First-principles data

formula  space group  system  functional  result  experiment
V₂CuO₄  Fd3̄m  -  r2SCAN  atomic volume 10.3 Å^3/atom  -
Au₂Er₇Te₂  Imm2  -  PBE  ΔEf -0.83 eV atom⁻¹  -
Mn₄As₂Te  R3m  -  r2SCAN+rVV10  calculated direct band gap 0.78 eV  -
Mn₂AgO₄  P2/m  transition: Curie  r2SCAN+U fit to orders  Curie-Weiss temperature from energy mapping 158 K  -
Mn₄BaO₅  Immm  -  r2SCAN+U  atomic volume 12.8 Å^3/atom  -
SeO2  P1  -  r2SCAN+rVV10  bulk modulus K 20 GPa  -
NbCl₅  P1̄  -  r2SCAN+rVV10  atomic volume 25.9 Å^3/atom  NbCl5 (C2/m): volume = 26.79 Å³/atom (diffraction)
AgCuC₆I₂  R3m  -  r2SCAN+rVV10  net magnetization 0.00 μB/atom  -